Simulation summary

orthorhombic lanthanum titanium trioxide by r²SCAN -> atomic volume 12.3 Å3/atom [experiment: volume 12.52 Å³/atom (diffraction)]
As<sub>2</sub>Ca<sub>3</sub>Hg<sub>2</sub>P<sub>2</sub> (Cm, #8) by r²SCAN -> atomic volume 23.2 Å3/atom